First-principles data

Crystal  Space group  Case  Method  θD^el [K]  experiment
IrGe  P63/mmc, No. 194  -  SOGGA  302.2  IrGe (orthorhombic MnP-type, Pnma): Debye temperature = 158 K (ceramic, calorimetric, low-temperature specific heat fit below 6 K)
Pt4CuAl3  Pmmm  -  MACE-MPA-0 (machine-learned potential)  310.2  -
AuAlSn  P42/mmc, No. 131  1 + 1 superlattice  WC  168.6  -
YSiGe  I-4m2  1 + 1 superlattice  PET-OMat-S (machine-learned potential)  259.0  -
LaCuZn2Ge  Imm2, No. 44  -  PET-OMat-S (machine-learned potential)  285.7  -
PdTeSe  P3m1, No. 156  1 + 1 superlattice  HSE06+D3(BJ)  232.4  PdTeSe (alloy, CdI2-type 1T, Se/Te disordered, P-3m1): Debye temperature = 213 K (calorimetric, specific heat)
Co3Ru3Al5Ge  Cmm2  1 + 1 superlattice  MACE-MPA-0 (machine-learned potential)  548.0  -
ScCoBC  Pmm2, No. 25  1 + 1 superlattice  DFT (r2SCAN)  555.2  -